| Formula | Symmetry | Case | Functional | Remark | Volume [Å³ per atom] | lab value |
|---|---|---|---|---|---|---|
| Cd4Te3Se | P-43m | - | PET-OMAD-S (machine-learned potential) | - | 32.7 | - |
| B2 RuAl | Pm-3m | - | optB88-vdW | - | 13.5 | volume 13.39 Å³/atom (diffraction) |
| CaBe2P2 | P-3m1 | - | r2SCAN+D3(BJ) | - | 15.8 | - |
| L12 VIr3 | - | - | r2SCAN+rVV10 | - | 13.8 | volume 13.85 Å³/atom (diffraction) |
| C15 HfZn2 | #227 | - | revPBE | - | 16.9 | volume 16.34 Å³/atom (diffraction) |
| InCu2Sn | #187 | - | GGA-PBE | - | 19.1 | - |
| α-lithium aluminium oxide | - | under 4.5 GPa pressure | rigid-ion Morse (force field) | - | 7.8 | LiAlO2 (P41212) at ambient pressure: volume 10.52 Å³/atom (diffraction) |
| TaTiMoP3 | #156 | - | PET-OMat-S (machine-learned potential) | - | 15.2 | - |
| HfWMoC3 | #156 | - | PET-OMAD-S (machine-learned potential) | - | 10.8 | - |
| 2H-ScCuO2 | P63/mmc | - | GGA-PBEsol | - | 12.6 | volume 12.78 Å³/atom (11 K, diffraction) |
| MoTi2N3 | #139 | - | r²SCAN | - | 9.7 | - |
| L21 HfNi2Ga | - | - | LDA | - | 13.1 | volume 13.81 Å³/atom (diffraction) |
| WVN2 | #187 | - | RPBE | - | 9.7 | - |
| antiperovskite Ca3GeN | - | - | SevenNet-l3i5 (machine-learned potential) | - | 22.5 | volume 21.53 Å³/atom (diffraction) |
| ScC2 | #191 | - | GGA-PBE | - | 8.5 | - |
| sphalerite zinc telluride | - | - | LDA | - | 26.9 | volume 28.08 Å³/atom (diffraction) |
| Hf2CO | #160 | - | SevenNet-0 (machine-learned potential) | doubtful: it relaxed to a cell whose proportions differ from the given one's by over 8% | 14.9 | - |
| Mg2RhAu | #123 | - | GGA-PBEsol | - | 15.7 | - |
| AuCu3-type ScIn3 | Pm-3m | - | PET-OMAD-S (machine-learned potential) | - | 22.0 | volume 22.18 Å³/atom (diffraction) |
| Ta2B | P-3m1 | - | GGA-PBEsol | - | 14.3 | Ta2B (I4/mcm): volume 13.56 Å³/atom (diffraction) |
| SrAg2Ge2 | #139 | - | GGA-PBEsol | - | 20.8 | volume 21.49 Å³/atom (diffraction) |
| CoAl | P213 | - | GGA-PBEsol | - | 11.7 | - |
| chromium disilicide | #181 | - | PET-OMAD-S (machine-learned potential) | - | 11.6 | volume 12.02 Å³/atom (diffraction) |
| CaNi2Si2 | #139 | - | LDA | - | 14.5 | - |
| ScAu | #166 | - | GGA-PBEsol | - | 18.9 | ScAu (Pm-3m): volume 19.14 Å³/atom (diffraction) |
| rock-salt LiBr | Fm-3m | - | GGA-PBEsol | - | 19.8 | volume 20.81 Å³/atom (diffraction) |
| Zn4Se3O | #215 | - | GGA-PBE | - | 20.2 | - |
| WMo3 | #123 | - | GGA-PBEsol | - | 15.4 | - |
| breithauptite (nickel monoantimonide) | - | - | GGA-PBEsol | - | 16.8 | volume 17.22 Å³/atom (diffraction) |
| ZrPtGe | F-43m | -1% uniaxial strain along [110] | SevenNet-l3i5 (machine-learned potential) | - | 19.9 | unstrained ZrPtGe (Pnma): volume 16.91 Å³/atom (295 K, diffraction) |
| GaBAsSb | #160 | - | GGA-PBEsol | - | 20.2 | - |
| YCd | #221 | - | BLYP | - | 27.0 | volume 25.72 Å³/atom (diffraction) |